CoFeB$_{2}$ in Amm2 by r2SCAN meta-GGA => DOS within ~0.2 eV of E$_{F}$ 0.547 states/eV per atom, avg. Fermi velocity v$_{F}$ 2.203 10⁵ m/s, spin polarization ratio near the Fermi energy -29.65 %, largest single-site spin moment (m$_{max}$) 1.521 Bohr magnetons
C in Fmmm, +2% uniaxial strain along [100] by optB88-vdW => average volume per atom 9.0 Å³/atom; vs lab value: unstrained C (Fmmm): volume 8.74 Å³/atom (diffraction)
PbGaCu$_{6}$ in Pmm2, -3% uniaxial strain along [100], other dimensions held by optB88-vdW => DOS within ~0.2 eV of E$_{F}$ 0.285 states/eV per atom, strain energy 7.605 meV/atom, σ (uniaxial, tension positive) -5.800 GPa
Ga$_{2}$In$_{2}$Se$_{3}$Te in P3m1 by r2SCAN+D3(BJ) => formation energy per atom -0.57 eV/atom
hexagonal Ni$_{2}$Si, at 10 GPa by r2SCAN meta-GGA => a 3.826 Å, lattice constant c 4.844 Å, mass per unit volume 7.866 g/cc, mean distance to the closest neighbouring atom 2.280 Å, average distance from the Si site to its 11 nearest neighbors 2.417 Å; vs lab value: Ni2Si (Ni2In type, P63/mmc) at ambient pressure: a = 3.805, c = 4.89 Å (high-temperature θ form); Ni2Si (θ, hexagonal, high-temperature, P63/mmc) at ambient pressure: density 7.91 g/cm³
SnGePb$_{4}$ in P3m1 by PET-MAD-S 1.6 (machine-learned potential) (remark: without LO-TO splitting) => highest phonon wavenumber at q = 0 (without LO–TO splitting) 180 cm^-1
ZrCu in Cm, +1% biaxial strain in the (001) plane by EAM (force field) (remark: doubtful: it relaxed to a cell whose proportions differ from the given one's by over 8%) => average volume per atom 18.3 Å³/atom
Cu6Ir3Pt in P-6m2, +1.2% biaxial strain in the (0001) plane by DFT (PBEsol) => average volume per atom 13.0 Å³/atom
YScN2 in Fd-3m by PET-OMat-S (machine-learned potential) => bulk modulus 170 GPa
In$_{3}$Sb in Pmm2, -3.6% biaxial strain in the (100) plane by DFT (PBE) (remark: doubtful) => DOS within ~0.2 eV of E$_{F}$ 0.516 states/eV per atom, avg. Fermi velocity v$_{F}$ 7.506 10⁵ m/s, strain energy 18.19 meV/atom
AlInPAs in Pmm2, at 2 GPa by GW (G₀W₀@PBE) => calculated E$_{gap}$ 1.62 eV
NbP in P63/mmc, started as wurtzite by DFT (PBE) (remark: doubtful) => DOS within ~0.2 eV of E$_{F}$ 0.522 states/eV per atom, avg. Fermi velocity v$_{F}$ 4.204 10⁵ m/s
In5GaAl2N8 in Cm, -3.6% biaxial strain in the (001) plane, other dimensions held by HSE06@PBE => calculated lowest direct band-gap energy E$_{dir}$ 1.795 eV
ZrHfS$_{4}$ in P$\bar{3}$m1, -0.8% uniaxial strain along [1-100] by GLLB-SC => directionally averaged hole effective mass (harmonic mean) 0.715 mₑ
NiCoSi$_{4}$ in R$\bar{3}$m, +3% biaxial strain in the (10-10) plane by PET-MAD-S 1.6 (machine-learned potential) => strain energy 18.96 meV/atom, half-trace of the in-plane stress tensor (compression negative) 7.781 GPa
MoW$_{3}$Te$_{8}$ in Pmm2 by HSE06 hybrid DFT => calculated lowest direct band-gap energy E$_{dir}$ 1.195 eV
PtSSe, two-dimensional crystal by DFT (PBE) => calculated E$_{gap}$ 1.56 eV
hexagonal-diamond Ge in P6$_{3}$/mmc, +2.4% shear strain between [11-20] and [0001] by GFN1-xTB (tight binding) => wavenumber of the lowest-lying optical phonon at the Brillouin zone centre (negative if imaginary) 48.97 cm^-1
NiPt$_{3}$Ge$_{2}$Si$_{2}$ in Pm, -3% biaxial strain in the (001) plane by DFT (PBE) => calculated E$_{gap}$ 0.00 eV
NbHf$_{3}$O$_{8}$ in P$\bar{4}$m2 by r2SCAN+rVV10 => average volume per atom 10.8 Å³/atom
wurtzite CdTe in P6$_{3}$mc, started as Cmc21 by MACE-MPA-0 (machine-learned potential) => average volume per atom 36.9 Å³/atom; vs lab value: CdTe (F-43m): volume 34.01 Å³/atom (diffraction)
MgGa2O4 in R3m by GFN1-xTB (tight binding) => θ$_{D}$ from elastic constants 454.8 K
Al$_{5}$CoMoTi in P4/mmm, +1.5% uniaxial strain along [100] by EAM (force field) => average volume per atom 16.2 Å³/atom
anatase TiO2 in I41/amd by PBEsol0 => calculated lowest direct band-gap energy E$_{dir}$ 4.520 eV; vs lab value: smallest direct gap 3.5 eV (anatase)